According to HSE06, a two-dimensional crystal of delta-GaSe [P63mc] (thickness of 2 layers) has a computed direct band gap of 2.393 eV. Experiment gives GaSe (P63mc) a band gap of 3.5 eV (film, 1 layer, 77 K, scanning tunnelling spectroscopy).

According to HSE06@PBE, a (100) slab of SnGeO4 [I-4m2] (film thickness 7.8 Å) has a computed direct band gap of 3.662 eV.

At the WC level, a (110) slab of zinc-blende SiGe (9.8 Å film with H-terminated surfaces) shows a computed direct band gap of 0.983 eV.

At the HSE03 level, tetragonal scheelite BiVO4 shows a computed direct band gap of 3.090 eV.

At the HSE06@PBE level, a two-dimensional crystal of orthorhombic GeS [Pnma] (1L) shows a computed direct band gap of 2.460 eV. Experiment gives bulk GeS (Pnma) a smallest direct gap of 1.59 eV (single crystal, 295 K, photoreflectance).

At the PBE+D3(BJ) level, a two-dimensional crystal of Ga3P3H2 [R3m] (thickness of 2 layers) shows a computed direct band gap of 0.543 eV.

According to HSE06, a two-dimensional crystal of Bi4Se3Te3 [P2/m] (1L) has a computed direct band gap of 1.808 eV.

At the PBE level, the (010) surface of monoclinic ZrO2 [P21/c] (10.5 Å film) shows a computed direct band gap of 1.986 eV. When bulk ZrO2 (monoclinic, P21/c) is measured, the smallest direct gap is 5.3 eV (electron energy loss spectroscopy).

According to HSE06@PBE, a (001) slab of rock-salt CaSe (film thickness 17.9 Å) has a computed direct band gap of 3.299 eV. Experiment gives bulk CaSe (Fm-3m) a smallest direct gap of 4.9 eV (at an unstated temperature).

At the HSE06@PBE level, w-AlN shows a computed direct band gap of 5.467 eV. Measurements on AlN (P63mc) find a band gap of 6.2 eV (wurtzite, 298 K).

At the r2SCAN level, a sheet of BiSb3S3Te3 [Cm] (2 layers) shows a computed direct band gap of 0.530 eV.

At the PBE0@PBE level, cubic Cs3AlF6 shows a computed direct band gap of 9.465 eV.

At the HSE06@PBE level, a (110) slab of thortveitite-type In2Ge2O7 (film thickness 10.6 Å) shows a computed direct band gap of 3.375 eV. Measurements on bulk In2Ge2O7 (C2/m) find a band gap of 4.43 eV.

According to PBE+D3, a (010) slab of Cu2SnS3 [Cc] (film thickness 17.2 Å) (remark: doubtful: the gap is so narrow that the bands may be crossed or inverted) has a computed direct band gap of 0.086 eV.

According to HSE06@PBE, a sheet of Sn2BiSb3Te8 [Cm] (2 layers) has a computed direct band gap of 0.603 eV.

According to vdW-DF-cx, a two-dimensional crystal of BiSbSe2Te [C2/m] (1L) has a computed direct band gap of 1.237 eV. In the lab, bulk BiSbSe2Te (tetradymite solid solution, R-3m) shows a band gap of 0.3 eV (77 K, scanning tunneling spectroscopy).